Simulation summary

2H delafossite AgAlO2, Pt_Al center, Pt doping level: 12.5%
functional: SCAN0
theoretical widest gap near the Fermi level: 2.628 eV
theoretical gap between filled and empty levels: 0.000 eV
experiment: undoped AgAlO2 (β, cristobalite type): band gap 2.95 eV

rhombohedral La3SO3 in R-3, #148
functional: hybrid DFT (HSE06)
theoretical widest gap near the Fermi level: 3.063 eV
theoretical gap between filled and empty levels: 0.930 eV

4H-PbI2
functional: rev-vdW-DF2
theoretical widest gap near the Fermi level: 2.139 eV
theoretical gap between filled and empty levels: 2.139 eV
experiment: PbI2 (P63mc): band gap 2.54 eV (nanostructure, 6 nm, 4 K, band-edge exciton photoluminescence peak wavelength)

Cd2HgSe2Te in Cm, neutral Te-on-Se antisite (next to 3 Cd and 1 Hg), 36-atom cell
functional: hybrid DFT (HSE06)
theoretical widest gap near the Fermi level: 0.799 eV
theoretical gap between filled and empty levels: 0.799 eV

ZnSi3O7 in Cc, neutral Si-on-Zn antisite, 44-atom cell
functional: r2SCAN+rVV10
theoretical widest gap near the Fermi level: 3.574 eV
theoretical gap between filled and empty levels: 3.574 eV

trigonal Sn3Bi12S20Cl in P31m, #157
functional: hybrid DFT (HSE06)
theoretical widest gap near the Fermi level: 0.864 eV
theoretical gap between filled and empty levels: 0.000 eV

hexagonal ZrS2 in P6_3mc, #186, Se_S center (site 1 of 2), site fraction 1/16
functional: PBE0
theoretical widest gap near the Fermi level: 2.350 eV
theoretical gap between filled and empty levels: 2.350 eV
experiment: undoped ZrS2 (P-3m1): band gap 1.82 eV

HgS in P42/mnm
functional: hybrid DFT (HSE06)
theoretical widest gap near the Fermi level: 0.496 eV
theoretical gap between filled and empty levels: 0.496 eV
experiment: HgS (phase not stated): band gap 2.0 eV (pigment vermilion)